DFT results

SrRuO₃ (space group P4/mbm, #127) by SCAN (remark: doubtful) -> spin polarization near EF -97.68 %
Cu₂NiSn (space group Pm, #6) by MACE-MPA-0 (machine-learned potential) (remark: without LO-TO splitting) -> highest phonon wavenumber at q = 0 (without LO–TO splitting) 209 cm⁻¹
Al4Ga3P5As2 (space group R3m) by GGA-PBEsol -> calculated minimum direct band gap 1.252 eV
MgMn₆Sn₆ (space group P6/mmm, #191) by r²SCAN -> DOS near EF (about ±0.4 eV) 0.536 states/eV per atom, spin polarization near EF -14.45 %, highest spin magnetic moment among all atomic sites 2.968 Bohr magnetons [observed: ordered moment 2.32 μB (powder, for Mn, 2 K, neutron diffraction)]